At the DFT-PBEsol level, Rh2Co3 in I4/mmm (P = 2 GPa) shows a length of lattice vector a of 2.591 angstrom, a lattice parameter c of 17.34 angstrom, a crystallographic density D_x of 10.92 g cm⁻³, a mean nearest-neighbour distance of 2.476 angstrom, a min. Rh–1NN distance of 2.561 angstrom and a distance from Rh to its farthest first-shell neighbor of 2.661 angstrom.
At the DFT-r2SCAN level, TaRh in Pnma shows a crystallographic density D_x of 14.93 g cm⁻³, a mean nearest-neighbour distance of 2.616 angstrom, a length of lattice vector a of 10.64 angstrom, a lattice parameter b of 4.375 angstrom, a lattice parameter c of 5.426 angstrom and a minimum pair distance r_min around Rh sites of 2.591 angstrom.
At the PET-MAD-S 1.6 (machine-learned potential) level, Hg3BiI3 in Pm (uniaxially strained by -1.5% along [010]) shows a volume per atom of 39.5 Å^3/atom.
According to rVV10, C16H10HgN4O2 in P-1 (at 4 GPa) has a volume per atom of 8.9 Å^3/atom. In experiments on C16H10HgN4O2 (P-1) at ambient pressure, the volume is 10.44 Å³/atom (85 K, diffraction).
According to DFT-r2SCAN, MgPb3S2SeTe in I4mm (-0.8% uniaxial strain along [110]) has a mean transverse strain ε_trans of 0.268 %.
According to DFT-HSE06, Ca5S4Se in C2/m (+0.75% shear strain between [001] and [010]) has a mean nearest-neighbour distance of 2.843 angstrom, a min. Se–1NN distance of 2.917 angstrom and a distance from Se to its farthest first-shell neighbor of 2.934 angstrom.
At the GW (G0W0@PBE) level, Cu2ZnCdGa2S6 in P1 (+2.4% (001) biaxial strain, out-of-plane dimension fixed) shows a computed bandgap of 0.79 eV.
At the DFT-PBEsol level, AgAu3Ge in C2/c shows a volume per atom of 17.1 Å^3/atom.
At the DFT-r2SCAN level, CuV3O8 in C2/m (remark: doubtful) shows a volume per atom of 12.1 Å^3/atom.
At the DFT-r2SCAN level, La2Ni4GaAl3 in P-4m2 (remark: without LO-TO splitting) shows a highest optical phonon frequency at Γ of 324 cm⁻¹.
According to PBEsol+U, MgZnO2 in Cm (remark: doubtful: it includes the strain energy of another functional's geometry) has an energy relative to the ordered Pm structure of 0.786 meV/atom.
According to rev-vdW-DF2, α-GeSe in Pnma (-1.5% uniaxial strain along [010]) has a volume per atom of 23.5 Å^3/atom. Measurements on unstrained GeSe (Pnma) find a volume of 22.91 Å³/atom (diffraction).